Simulation summary

We ran r2SCAN on Mn<sub>3</sub>InC (space group Pm-3m) and found that its high-frequency edge of the phonon DOS is 654 cm^-1, its phonon band center is 249 cm^-1, its Debye temperature from the mean phonon frequency is 478 K, its max. phononic bandgap width is 171 cm^-1, its ZPE is 46.3 meV atom⁻¹ and its c<sub>V</sub>(298 K) is 0.369 J/(g K).
We ran r2SCAN on Ca<sub>3</sub>Cu<sub>2</sub>Zn<sub>2</sub>As<sub>4</sub> (space group P-3m1) and found that its average on-site IFC (Ca) is 70 N/m, its average on-site IFC (Cu) is 88 N/m, its average on-site IFC (Zn) is 77 N/m and its average on-site IFC (As) is 125 N/m.
We ran r2SCAN+U on perovskite MnTiO<sub>3</sub> and found that its calculated electronic band gap is 2.02 eV.
We ran r2SCAN+U on Ni<sub>2</sub>FePdO<sub>6</sub> (space group R3) and found that its mean vibrational wavenumber of the Ni sublattice is 247 cm^-1, its mean vibrational wavenumber of the Fe sublattice is 230 cm^-1, its mean vibrational wavenumber of the Pd sublattice is 251 cm^-1 and its mean vibrational wavenumber of the O sublattice is 440 cm^-1.
When free holes in IrSbSe<sub>4</sub> (space group C2/m) is calculated with r2SCAN with spin–orbit coupling (remark: The undoped crystal's own electrons and holes change the coefficient by 10 μV/K or more up to 10¹⁸ per cm³ at 600 K and up to 10¹⁹ at 900 K, and the second set's often at heavier doping and lower temperature too. Those values hang on the gap, and on giving electrons and holes the same relaxation time. r2SCAN usually makes a gap too narrow. HSE06 gives these bands a gap of 0.95 eV), the Seebeck coefficient at room temperature and a carrier concentration of 1e+18 cm⁻³ is 499 μV K⁻¹, the Seebeck coefficient at room temperature and a carrier concentration of 1e+19 cm⁻³ is 303 μV K⁻¹, the Seebeck coefficient at room temperature and a carrier concentration of 1e+20 cm⁻³ is 126 μV K⁻¹ and the Seebeck coefficient at room temperature and a carrier concentration of 1e+21 cm⁻³ is 72 μV K⁻¹.
When Ca<sub>2</sub>VN<sub>3</sub> (space group C2/c) is calculated with r2SCAN, the high-frequency edge of the phonon DOS is 965 cm^-1, the highest zone-center longitudinal optical phonon frequency is 965 cm^-1, the phonon band center is 370 cm^-1, the Debye temperature from the mean phonon frequency is 710 K, the max. phononic bandgap width is 92 cm^-1 and the ZPE is 68.8 meV atom⁻¹.
We ran r2SCAN+rVV10 on CH<sub>4</sub>CsN<sub>3</sub> (space group Pnma) and found that its rms vibrational amplitude of cesium along a single axis at T = 0 K is 0.048 Å, its rms vibrational amplitude of carbon along a single axis at T = 0 K is 0.062 Å, its rms vibrational amplitude of nitrogen along a single axis at T = 0 K is 0.082 Å and its rms vibrational amplitude of hydrogen along a single axis at T = 0 K is 0.135 Å.
In the lab, YVO2(SeO3)2 (Aem2) shows a volume of 12.89 Å³/atom (298 K, diffraction). We ran r2SCAN on YVO<sub>2</sub>(SeO<sub>3</sub>)<sub>2</sub> (space group Aem2) and found that its V/N is 12.9 Å3/atom.
When Cs5AuBr4 (space group I4/mmm) is calculated with r2SCAN+rVV10, the c<sub>V</sub>(298 K) is 0.210 J/(g K).
When WOBr<sub>4</sub> (space group I4) is calculated with r2SCAN and r2SCAN+rVV10 (remark: signs depend on the cell's orientation), the electronic contribution to the Pockels coefficient r<sub>33</sub> is 3.08 pm/V, the electronic contribution to the Pockels coefficient r<sub>13</sub> is 1.24 pm/V, the electronic contribution to the Pockels coefficient r<sub>51</sub> is 1.50 pm/V and the electronic contribution to the Pockels coefficient r<sub>41</sub> is 0.00 pm/V.
When holes in BaCaAs2O7 (space group P-1) is calculated with HSE06 with spin–orbit coupling (remark: The holes are so heavy that they may hop rather than move in bands, which the calculation assumes), the Seebeck coefficient at 900 K and a carrier concentration of 1e+18 cm⁻³ is 835 μV K⁻¹, the Seebeck coefficient at 900 K and a carrier concentration of 1e+19 cm⁻³ is 637 μV K⁻¹, the Seebeck coefficient at 900 K and a carrier concentration of 1e+20 cm⁻³ is 438 μV K⁻¹ and the Seebeck coefficient at 900 K and a carrier concentration of 1e+21 cm⁻³ is 240 μV K⁻¹.
We ran r2SCAN on Al<sub>2</sub>Sn<sub>2</sub>S<sub>5</sub> (space group Pna2<sub>1</sub>) (remark: signs depend on the cell's orientation) and found that its piezoelectric coefficient d<sub>15</sub> is 10.6 pC/N, its piezoelectric coefficient d<sub>24</sub> is -0.8 pC/N, its piezoelectric coefficient d<sub>31</sub> is 8.6 pC/N, its piezoelectric coefficient d<sub>32</sub> is 5.1 pC/N and its piezoelectric coefficient d<sub>33</sub> is -19.9 pC/N.
We ran HSE06 on BiGaTe (space group Pm) and found that its high-frequency relative permittivity is 9.72, its refractive index is 3.12, its double refraction is 0.512, its normal-incidence reflectance below the band gap is 0.265 and its optical polarizability is 18.5 Å³ per formula unit.
We ran r2SCAN+rVV10 and r2SCAN on HgCd2S3 (space group Cc) and found that its frequency ω of the strongest infrared-active mode is 214 cm^-1, its absolute infrared intensity of the most intense band is 607 km/mol, its total integrated IR intensity is 1902 km/mol and its max. polar LO freq. is 299 cm^-1.
When HP-KB<sub>3</sub>O<sub>5</sub> (T/K = 600) is calculated with r2SCAN, the phonon thermal conductivity (κ<sub>ph</sub>) is 2.3 W m-1 K-1, the lattice contribution to thermal conductivity in the isotopically pure limit is 2.3 W m-1 K-1, the lattice thermal conductivity of a polycrystal with 100 nm grains is 2.2 W m-1 K-1, the phonon thermal diffusivity D<sub>ph</sub> is 0.71 mm²/s, the isochoric volumetric heat capacity is 3.20 MJ/(m³ K) and the anharmonic linewidth/frequency (heat-capacity-weighted, %) is 4.9.
When conduction-band electrons in ScB<sub>3</sub>O<sub>6</sub> (space group C2) is calculated with HSE06 with spin–orbit coupling, the Seebeck coefficient at room temperature and a carrier concentration of 1e+18 cm⁻³ is -648 μV K⁻¹, the Seebeck coefficient at room temperature and a carrier concentration of 1e+19 cm⁻³ is -449 μV K⁻¹, the Seebeck coefficient at room temperature and a carrier concentration of 1e+20 cm⁻³ is -254 μV K⁻¹ and the Seebeck coefficient at room temperature and a carrier concentration of 1e+21 cm⁻³ is -75 μV K⁻¹.
When hexagonal UFe3B2 (space group P6/mmm, #191) is calculated with r2SCAN, the rms vibrational amplitude of uranium along a single axis at T = 0 K is 0.029 Å, the rms vibrational amplitude of iron along a single axis at T = 0 K is 0.040 Å and the rms vibrational amplitude of boron along a single axis at T = 0 K is 0.058 Å.
We ran r2SCAN on tetragonal Rh<sub>2</sub>CoSb (remark: has imaginary modes) and found that its minimum phonon frequency (negative if imaginary) is -54 cm^-1 and its high-frequency edge of the phonon DOS is 238 cm^-1.
When BeIn<sub>2</sub>S<sub>4</sub> (space group I-42m) (T/K = 600) is calculated with r2SCAN, the upper cut-off frequency enclosing 50% of the integrated spectral thermal conductivity κ(ω) for 100 nm grains is 49 cm^-1 and the upper cut-off frequency enclosing 90% of the integrated spectral thermal conductivity κ(ω) for 100 nm grains is 88 cm^-1.
We ran r2SCAN on MgTa<sub>2</sub>S<sub>4</sub> (space group Imm2) and found that its high-frequency edge of the phonon DOS is 417 cm^-1, its highest zone-center longitudinal optical phonon frequency is 414 cm^-1, its phonon band center is 250 cm^-1, its Debye temperature from the mean phonon frequency is 479 K, its max. phononic bandgap width is 0 cm^-1 and its ZPE is 46.4 meV atom⁻¹.
We ran r2SCAN with spin–orbit coupling on conduction-band electrons in beta-CdP<sub>2</sub> (space group P4<sub>3</sub>2<sub>1</sub>2) and found that its Seebeck coefficient at room temperature and a carrier concentration of 1e+18 cm⁻³ is -520 μV K⁻¹, its Seebeck coefficient at room temperature and a carrier concentration of 1e+19 cm⁻³ is -324 μV K⁻¹, its Seebeck coefficient at room temperature and a carrier concentration of 1e+20 cm⁻³ is -142 μV K⁻¹ and its Seebeck coefficient at room temperature and a carrier concentration of 1e+21 cm⁻³ is -43 μV K⁻¹.
When Sr<sub>3</sub>Al<sub>3</sub>N<sub>5</sub> (space group P-1) is calculated with r2SCAN, the c<sub>V</sub>(298 K) is 0.493 J/(g K).
When orthorhombic Zn2CsHP2O8 (space group Cmce, #64) is calculated with r2SCAN, the energy above hull (E<sub>hull</sub>) is 0.0 meV atom⁻¹, the cohesive energy per atom is 4.68 eV atom⁻¹ and the crystal density is 3.69 g/cm³.
When LaAgSb2 (space group P4/nmm) is calculated with r2SCAN with spin–orbit coupling (remark: The undoped crystal's own electrons and holes change the coefficient by 10 μV/K or more up to 10²¹ per cm³ at 300 K, up to 10²¹ at 600 K and up to 10²¹ at 900 K, and the second set's often at heavier doping and lower temperature too. Those values, of which some even have their sign reversed, hang on the overlap, and on giving electrons and holes the same relaxation time. r2SCAN can close a real gap), the intrinsic σ/τ at room temperature is 340 ×10¹⁸ per Ω m s, the intrinsic σ/τ at 600 K is 330 ×10¹⁸ per Ω m s and the intrinsic σ/τ at 900 K is 330 ×10¹⁸ per Ω m s.